DFT results

We ran r²SCAN+rVV10 on C12H14Cl2N2O8 (space group P-1) (at 4.5 GPa) and found that its V/N is 8.2 Å3/atom. Measurements on C12H14Cl2N2O8 (P-1) at ambient pressure find a volume of 10.17 Å³/atom (120 K, diffraction).
When Mg2YAsO6 (space group R3) (R3 order with 100% unlike pairs) is calculated with MACE-MPA-0 (machine-learned potential), the V/N is 11.3 Å3/atom.
When HfVSb (space group I4/mmm) is calculated with rSCAN, the V/N is 19.1 Å3/atom.
We ran r²SCAN+rVV10 on orthorhombic Au5Mo3 (space group Cmmm, no. 65) (at 6 GPa) and found that its V/N is 16.1 Å3/atom.
When rhombohedral MgLi2C2O6 (space group R-3, no. 148) is calculated with PBEsol, the V/N is 9.1 Å3/atom.
We ran PBEsol on orthorhombic NiPtCo2 (space group Amm2, no. 38) and found that its V/N is 11.7 Å3/atom.
We ran LDA on hexagonal Bi2Tl2Ca (space group P63/mmc, no. 194) and found that its V/N is 34.2 Å3/atom.
We ran HSE06 on hexagonal CoTi3Hf3SeS (space group P-6, no. 174) (biaxially strained by -0.8% in the (0001) plane) and found that its V/N is 16.1 Å3/atom.
When tetragonal RuMnGdGe2 (space group I-4m2, no. 119) (biaxially strained by +3% in the (001) plane) is calculated with PET-OMat-S (machine-learned potential), the V/N is 18.2 Å3/atom.
We ran PBEsol on orthorhombic Zn3HgCdSe5 (space group Imm2, no. 44) (biaxially strained by +3% in the (001) plane) and found that its V/N is 25.2 Å3/atom.
When tetragonal Sr2OTe (space group P4/nmm, no. 129) is calculated with PBEsol, the V/N is 26.5 Å3/atom.
We ran LDA on orthorhombic PbZnCu2S2Se2 (space group Fmm2, no. 42) and found that its V/N is 21.6 Å3/atom.
We ran r2SCAN on orthorhombic GaAu2Sb2 (space group Cmc21, no. 36) and found that its V/N is 24.0 Å3/atom.
We ran r2SCAN on Cs2BaCd2Se4 (space group C2/m) and found that its V/N is 35.9 Å3/atom.
When rhombohedral MnGe3S2Te2 (space group R-3m, no. 166) is calculated with PBEsol, the V/N is 21.6 Å3/atom.
We ran BLYP on monoclinic Pt5Ta (space group C2/m, no. 12) and found that its V/N is 16.7 Å3/atom.
When monoclinic Zr3Sr2O8 (space group C2/m, no. 12) (at 4 GPa) is calculated with SevenNet-0+D3(BJ) (machine-learned potential), the V/N is 14.9 Å3/atom.
We ran HSE06 on orthorhombic Pb2CaSrTe4 (space group Imma, no. 74) and found that its V/N is 35.1 Å3/atom.
We ran MACE-MPA-0 (machine-learned potential) on orthorhombic Pb4PdPtBa2 (space group Amm2, no. 38) and found that its V/N is 29.6 Å3/atom.
When tetragonal Mg2BaP2 (space group I4/mmm, no. 139) is calculated with MACE-MPA-0 (machine-learned potential), the V/N is 24.1 Å3/atom.
We ran MACE-MPA-0 (machine-learned potential) on monoclinic CaGe3Te4 (space group Pm, no. 6) and found that its V/N is 29.2 Å3/atom.
When FeCo3Au3 (space group Cm) is calculated with EAM (force field), the V/N is 13.6 Å3/atom.
When trigonal Sn3HfSe8 (space group P-3m1, no. 164) is calculated with r²SCAN+D3(BJ), the V/N is 26.1 Å3/atom.
We ran vdW-DF2 on AlB2 (space group P6/mmm) and found that its V/N is 8.8 Å3/atom.